First-principles data

With optPBE-vdW, we obtain for ordered Ga0.2Al0.8As0.6Sb0.4 [#160] a hole eff. mass (directional harmonic avg.) of 0.167 m_0.
With r2SCAN+SOC, we obtain for La2Ru4ZnSn3 [#115] a formation energy per atom of -0.3 eV/atom.
With DFT-LDA, we obtain for rock-salt sodium fluoride (-1.5% equibiaxial strain in (111)) a strain energy of 2.281 meV atom⁻¹ and a half-trace of the in-plane stress tensor (compression negative) of -1.656 GPa.
With rev-vdW-DF2, we obtain for Heusler ZrNi2Ga [#225] a computed VBM–CBM gap of 0.0 eV. Measurements on it find a band gap of 0 eV (a metal, no gap).
With DFT (r2SCAN), we obtain for RbLiCd3O4 [#8] (+1% axial strain in the [010] direction) a computed VBM–CBM gap of 1.2 eV.
Calculations on CaZn3Al [#107] with PET-OMat-S (machine-learned potential) yield an elastic modulus C44 of 17.15 GPa, a polycrystalline Poisson's ratio ν (Hill average) of 0.348, a polycrystalline longitudinal sound velocity of 4.165 km/s, a polycrystalline transverse sound velocity of 2.011 km/s and a θD from the mean sound velocity of 249.1 K.
With DFT (PBEsol), we obtain for ordered K0.5Na0.5LiS [#99] a computed minimum direct energy gap of 2.724 eV.
Calculations on Cs2SrSn2Se4 [#12] with DD-r2SCANH yield a computed VBM–CBM gap of 1.6 eV.